Calculated properties

[r2SCAN+rVV10] BaAgBiSe3 [P21/m]: hole eff. mass (b direction) = 0.48 mₑ, hole effective mass along the a axis = 5.4 mₑ
[r2SCAN+U] monoclinic Ca2CoSbO6 [#11]: formation energy relative to the convex hull = 41 meV/atom, mass density = 5.11 g/cm3, formation energy E_f calculated with spin–orbit coupling (SOC) = -2.292 eV/atom
[r2SCAN+U] Mg30NiNbO32 [P4/mmm]: ΔEf = -2.92 eV/atom
[r2SCAN+rVV10] rhombohedral FrAmTe2 [#166]: V/N = 41.8 Å³ per atom
[r2SCAN+U] monoclinic TlPb2PuCl8 [#10]: average Bader volume per Tl atom = 32.3 Å^3, average Bader volume per Pb atom = 25.4 Å^3, average Bader volume per Pu atom = 20.8 Å^3, average Bader volume per Cl atom = 35.1 Å^3
[r2SCAN meta-GGA] tetragonal Zr3Al2 [#136]: NN Al–Al separation = 2.62 Å, closest Zr–Al contact distance = 2.80 Å
[r2SCAN meta-GGA] tetragonal GdCr4Al8 [#139]: bulk modulus K = 97 GPa
[r2SCAN meta-GGA] tetragonal Ag5SF4 [#87]: spectral extent of optical hyperbolicity = 0.34 eV, interband ε2 averaged over 800–2500 nm = 3.5
[r2SCAN+rVV10] monoclinic PbCdI4 [#12]: electron effective mass along the b axis = 0.33 mₑ, electron effective mass at 3° from c* = 0.44 mₑ, electron effective mass along a direction 3° from [100] = 0.81 mₑ
[r2SCAN+rVV10] tetragonal LaPd2Bi2 [#129]: ΔEf = -0.71 eV/atom
[r2SCAN meta-GGA] monoclinic Bi4V2O11 [#8]: mean atoms-in-molecules (AIM) charge on Bi = 2.00 e, mean atoms-in-molecules (AIM) charge on V = 2.25 e, mean atoms-in-molecules (AIM) charge on O = -1.14 e
[r2SCAN meta-GGA] Ta6Mo5Ga [Immm]: Ta 5d projected DOS at the Fermi level (states/eV per Ta atom) = 0.46, Mo 4d projected DOS at the Fermi level (states/eV per Mo atom) = 0.53, Ga 4s projected DOS at the Fermi level (states/eV per Ga atom) = 0.047, Ga 4p projected DOS at the Fermi level (states/eV per Ga atom) = 0.24
[r2SCAN meta-GGA] tetragonal Y3Fe4B4C3 [#139] (remark: metallic, and in good metals electrons carry most of the heat): bulk-to-shear modulus ratio = 1.39, vl = 6.55 km s⁻¹, speed of sound (transverse waves) = 3.97 km s⁻¹, mean sound velocity vm = 4.39 km s⁻¹, ΘD = 570 K, amorphous limit of the lattice thermal conductivity = 1.5 W/(m·K)
[r2SCAN meta-GGA] Na2SnTeO6 [P-31c]: V/N = 13.2 Å³ per atom; vs expt.: Na2SnTeO6 (P21/c): volume 11.35 Å³/atom (diffraction)
[r2SCAN meta-GGA] rhombohedral Zr2BS [#166]: V/N = 16.5 Å³ per atom
[r2SCAN with spin–orbit coupling] ZnAs2F8 [C2/c]: band gap Eg including spin-orbit coupling (r2SCAN) = 5.36 eV